Calculated properties

Within r2SCAN meta-GGA, Al3Cu4 (I4/mmm, no. 139) (uniaxial strain ε = -1% along [001]) is found to have a cell volume per atom of 13 Å³/atom. GaIn2N5Sc2 (R-3m, no. 166) was studied in MS0, where its cell volume per atom equals 12 Å³/atom. CaCuSe4Zn2 (I-42m, no. 121) (uniaxial strain ε = +2.4% along [110]) was studied in PET-MAD-S 1.6 (machine-learned potential), where its cell volume per atom equals 25 Å³/atom. Within HSE06 hybrid DFT, Ba2Cu2Cd2Te5 (P1) (at 0.5 GPa) is found to have a cell volume per atom of 32 Å³/atom. Within r2SCAN meta-GGA, V5Pd2 (I4/mmm) is found to have a cell volume per atom of 14 Å³/atom. Fe4Pt4Ni (I4/mmm) was studied in EAM (force field), where its cell volume per atom equals 12 Å³/atom. CdPbSeTe (P2/m, no. 10) was studied in PET-OMat-S (machine-learned potential), where its cell volume per atom equals 29 Å³/atom. PtNi (R-3m) (spins ferromagnetic) was studied in DFT-LDA, where its cell volume per atom equals 13 Å³/atom. KLuS2 (P6_3/mmc, no. 194) was studied in CHGNet 0.3.0 (machine-learned potential), where its cell volume per atom equals 25 Å³/atom. As measured, KLuS2 (R-3m) has a volume of 24.61 Å³/atom (301 K, diffraction). Within DFT-LDA, K2PdHg2Cl8 (C2/m) (-1.5% biaxial strain in the (100) plane) (remark: doubtful: it relaxed to a cell whose proportions differ from the given one's by over 8%) is found to have a cell volume per atom of 22 Å³/atom. Within DFT (PBEsol), Ge2Mg2O8Sn (C2/m, no. 12) is found to have a cell volume per atom of 11 Å³/atom. Within r2SCAN meta-GGA, Ga7P4Sb3 (R3m, no. 160) is found to have a cell volume per atom of 24 Å³/atom. Within PET-OMat-S (machine-learned potential), Mg3Se2Te (Immm, no. 71) (biaxial ε_∥ = +1%, (010) plane) is found to have a cell volume per atom of 23 Å³/atom. Within optPBE-vdW, AuBiO2 (P6_3/mmc, no. 194) is found to have a cell volume per atom of 19 Å³/atom. Within PET-OMat-S (machine-learned potential), MnFe2PtCo2 (Cmmm) is found to have a cell volume per atom of 13 Å³/atom. Within DFT (PBEsol), CoO6WY2 (R-3, no. 148) (FM spin arrangement) is found to have a cell volume per atom of 11 Å³/atom. Within r²SCAN+D3(BJ), OSe2 (C2, no. 5) is found to have a cell volume per atom of 20 Å³/atom. OSeZn2 (P-4m2, no. 115) was studied in DFT-LDA, where its cell volume per atom equals 16 Å³/atom. FK3S (Pm-3m, no. 221) was studied in WC, where its cell volume per atom equals 25 Å³/atom. PtRuNiSi3 (Pm) was studied in r2SCAN meta-GGA, where its cell volume per atom equals 13 Å³/atom. Within DFT (PBEsol), Ir3La4Si (Pmm2, no. 25) (at 3 gigapascals) is found to have a cell volume per atom of 23 Å³/atom. NTi3Zr3 (P1, no. 1) (at 4.5 gigapascals) was studied in r2SCAN meta-GGA, where its cell volume per atom equals 17 Å³/atom. Within MACE-MPA-0 (machine-learned potential), TiWAl6 (C2/m) (-0.5% uniaxial strain along [100]) is found to have a cell volume per atom of 15 Å³/atom. AgBaN (C2/c, no. 15) (uniaxial strain ε = +2.4% along [010]) was studied in PET-MAD-S 1.6 (machine-learned potential), where its cell volume per atom equals 23 Å³/atom.